Simulation summary

Crystal, Space group, Case, Theory, Remark, Result, expt.
AlB7N8, Cm, +1% biaxial strain in the (001) plane, PBE, -, a 11.65 Å; b 2.655 Å; unit cell dimension c 8.766 Å; D_calc 3.375 g cm⁻³; ⟨d_NN⟩ 1.582 Å; shortest Al nearest-neighbour distance 1.781 Å, -
cubic BaSnO3, Pm-3m, started as Amm2, PBEsol, doubtful, mean high-frequency relative permittivity 5.117, "electronic permittivity = 3.39 (single crystal, 298 K, melt-grown, ellipsometry)"
tantalum dioxide, No. 141, -, SevenNet-l3i5 (machine-learned potential), -, V/N 12.3 Å³ per atom, TaO2 (I41/a): volume = 11.31 Å³/atom (diffraction)
wurtz-stannite CdAg₂GeS₄, -, -, r2SCAN, -, V/N 23.0 Å³ per atom, -
ReB, No. 63, -, PBE, -, theoretical E_g 0.00 eV, -
GeBi₂Te₄, -, "2D slab, under an in-plane biaxial strain of +3%", PET-OMat-S (machine-learned potential), -, lowest optical phonon frequency at Γ (imaginary shown as negative) -48.59 cm⁻¹, -
Sn₃C₂Ge, No. 119, uniaxial [110] strain of +0.75%, PBE, -, strain-induced change in total energy 0.268 meV per atom; axial stress under uniaxial loading (tensile positive) 0.741 GPa, -
MgCaCl₄, No. 123, -, PET-MAD-S 1.6 (machine-learned potential), -, heat of formation -2.25 eV/atom, -
GeSiCS, -, 2D slab, PBEsol, -, theoretical E_g 0.55 eV, -
NbZr₂HfO₈, No. 25, "+3% strain along the [100] axis, no transverse cell relaxation", PBE, -, strain-induced change in total energy 10.81 meV per atom; axial stress under uniaxial loading (tensile positive) 9.918 GPa, -
Ni₄SiGe₃, No. 6, -, PBEsol, -, shortest Ni nearest-neighbour distance 2.261 Å; longest Ni–neighbour distance in the first coordination sphere 2.798 Å, -
AgMo₅, No. 10, uniaxial [001] strain of +2%, EAM (force field), -, V/N 16.3 Å³ per atom, -
Mo4S5Se3, Pm, -1.6% biaxial strain in the (001) plane, PBE+D3(BJ), -, V/N 17.7 Å³ per atom, -
NiInO₃, No. 194, -, PBEsol, -, theoretical E_g 0.00 eV, -
ZrGeO4, R-3m, -, r2SCAN, -, V/N 25.6 Å³ per atom, ZrGeO4 (I41/a): volume = 10.41 Å³/atom (diffraction)
BaSnO2S, P4/mmm, at 8 GPa, PBEsol, -, a 4.156 Å; unit cell dimension c 4.817 Å; D_calc 6.388 g cm⁻³; ⟨d_NN⟩ 2.316 Å; shortest Ba nearest-neighbour distance 2.939 Å; longest Ba–neighbour distance in the first coordination sphere 3.181 Å, -